DFT results

Ba4I2STe (P-1, #2); hybrid DFT (HSE06) (remark: doubtful: it includes the strain energy of another functional's geometry); configurational energy (P2/m ordering taken as zero) 21.98 meV atom⁻¹
ScNiCr2O6 (R3), -2.4% uniaxial strain along [11-20]; DFT-PBEsol; volume per atom 10 Å³/atom
CoCu3Sc4 (P4/mmm, #123), -1.2% equibiaxial strain in (001); DFT (r2SCAN) (remark: doubtful); largest atomic spin magnetic moment 1.282 μB; strain-induced change in total energy 2.151 meV atom⁻¹
CrHfN7Nb5 (I4mm, #107); MACE-MPA-0 (machine-learned potential); ΔH_f -1.0 eV per atom
Ag6Au2In (Immm, #71); MACE-MPA-0 (machine-learned potential); volume per atom 18 Å³/atom
N2NiOSr3 (P4/mmm, #123), -0.75% equibiaxial strain in (001); DFT (r2SCAN); magnetic moment per atom 0.0 μB/atom
KOsAlH6 (P312); MACE-MPA-0 (machine-learned potential); c11 143.0 GPa; c12 54.85 GPa; c13 17.42 GPa; c33 41.54 GPa; c44 0.20 GPa
AsCuZr3 (Cmcm, #63); DFT (r2SCAN) (remark: doubtful: it relaxed to a cell whose proportions differ from the given one's by over 8%); electronic density of states near the Fermi level (within about 0.2 eV) 0.905 states/eV per atom; Voigt–Reuss–Hill shear modulus 33.21 GPa; polycrystalline Young's modulus (Hill) 90.63 GPa; Poisson's ratio ν_H in the Hill approximation 0.364; aggregate compressional wave velocity V_P 4.837 km s⁻¹; shear sound speed (polycrystalline) 2.235 km s⁻¹
C14H12O8S4 (P-1, #2), at 4.5 GPa; r²SCAN+D4; volume per atom 9 Å³/atom [measured: C14H12O8S4 (P-1) at ambient pressure: volume 11.43 Å³/atom (100 K, diffraction)]
BiO2Sc (R-3m, #166); DFT (r2SCAN); electronic density of states near the Fermi level (within about 0.2 eV) 0.112 states/eV per atom
SSeZr (P6_3mc, #186), using the SnSSe cell parameters; rev-vdW-DF2; bulk elastic modulus 34 GPa
CdGa4P4Se (Cm, #8); hybrid DFT (HSE06); ΔH_f -0.5 eV per atom
wurtzite MgS; TM; theoretical band gap 3.7 eV
Sn7Ge5C2 (Cm); DFT-PBEsol; volume per atom 24 Å³/atom
Ag2Ca3In (P4/mmm, #123); HISS; volume per atom 27 Å³/atom
AuCsTe3U (Cmcm, #63), +1.2% equibiaxial strain in (010); hybrid DFT (HSE06); magnetic moment per atom 0.3 μB/atom
Co6IrPtSi4 (Pm, #6), +0.5% equibiaxial strain in (001); DFT (r2SCAN); theoretical band gap 0.0 eV
Al2O6Sr3 (I4/mmm, #139), -2.4% equibiaxial strain in (100); PBEsol+D3(BJ); harmonic mean of the directional hole effective masses 1.049 m_0
Pb5SnSe3S3 (P4/mmm); PET-MAD-S 1.6 (machine-learned potential); volume per atom 28 Å³/atom
LaN4Sr5 (C2/m, #12), +1% equibiaxial strain in (100); PET-MAD-S 1.6 (machine-learned potential); volume per atom 24 Å³/atom
Al2FeIr2MnNb2 (P-4m2, #115), +1.5% equibiaxial strain in (001); DFT-PBEsol; theoretical band gap 0.0 eV
Sc3GaAl2N6 (Cm), +0.8% uniaxial strain along [001]; hybrid DFT (HSE06); theoretical E_g^dir 3.883 eV
As3B2Ga (P6_3mc, #186); hybrid DFT (HSE06); theoretical band gap 0.6 eV
Ni2CoAl3 (P3m1); DFT (r2SCAN); volume per atom 13 Å³/atom